Computed values

potassium blue bronze (K3Mo10O30) by HSE06+D3 -> lattice parameter along the a axis 18.202 Å, unit-cell parameter b 7.475 Å, cell parameter along the c axis 9.860 Å, crystallographic angle β 118.32 °
KBOC (space group R3m, no. 160) by B3LYP -> calculated electronic band gap 7.11 eV
Tl2SeO4 (space group Pnma) by DFT (PBE) (remark: it relaxed far from the starting structure) -> formation energy -0.83 eV/atom [expt.: formation enthalpy = -151 kcal/mol (298 K)]
elpasolite cesium sodium iron chloride, cell and atomic positions from r²SCAN+U+rVV10 by mTASK -> calculated direct gap E_g^dir 2.84 eV [expt.: optical gap = 2.1 eV (roughly, at room temperature, by optical absorption and photoluminescence, on a single crystal)]